First-principles data

Ba4PoTe3 [Pm-3m], +1.6% biaxial strain in the (001) plane | B3LYP | calculated minimum direct energy gap: 2.693 eV
ordered Ga0.75Al0.25N [R3m], uniaxial [11-20] strain of +1.6% | HSE | calculated minimum direct energy gap: 3.340 eV | strain energy: 2.656 meV/atom | σ_uniaxial (tensile > 0): 4.745 GPa [measured: Ga0.75Al0.25N (alloy, P63mc): band gap = 3.95 eV (film, 106 nm, 300 K, spectroscopic ellipsometry)]
wurtzite ZnSe [P63mc], +1% uniaxial strain along [11-20] | PBE0 | calculated minimum direct energy gap: 3.060 eV [measured: unstrained ZnSe (wurtzite, P63mc): band gap = 2.8 eV (300 K, direct)]
ordered Cd0.75Mg0.25Se0.25Te0.75 [R3m] | HSE | calculated minimum direct energy gap: 1.345 eV
Ga4AlP5 [Imm2], on the lattice of Ga4AlAs5 | r2SCAN0 | calculated minimum direct energy gap: 2.872 eV
Ca2NCl [P63/mmc] | HSE | calculated minimum direct energy gap: 3.613 eV
InBN2 [P-4m2], +1.5% (110) biaxial strain | TPSSh | calculated minimum direct energy gap: 1.276 eV
MgCN2 [R-3m], -2% (0001) biaxial strain | GW (G0W0 from PBEsol) | calculated minimum direct energy gap: 6.751 eV
NaZnSeH [R-3m], -1.5% (11-20) biaxial strain | rev-vdW-DF2 | calculated minimum direct energy gap: 1.968 eV
ordered BaSe0.75Te0.25 [I4/mmm] | mBEEF | calculated minimum direct energy gap: 2.582 eV
CaAl2B2O7 [R32] | HSE12s | calculated minimum direct energy gap: 6.787 eV
Rb3La3S3Te2Se [Cm] | HSE | calculated minimum direct energy gap: 2.984 eV | harmonic mean of the directional hole effective masses: 0.682 mₑ
ordered GaP0.75Sb0.25 [Amm2] | GGA-PBEsol (remark: doubtful: the gap is so narrow that the bands may be crossed or inverted) | calculated minimum direct energy gap: 0.059 eV
CaZn2PBr3 [Pm] | WC | calculated minimum direct energy gap: 1.625 eV
Sr2GaNbO6 [I4/m] | EV93 | calculated minimum direct energy gap: 3.607 eV [measured: band gap = 3.8 eV (powder, diffuse reflectance)]
Zn2SnSe4 [I-4], at p = 6 GPa | OFR2 | calculated minimum direct energy gap: 1.091 eV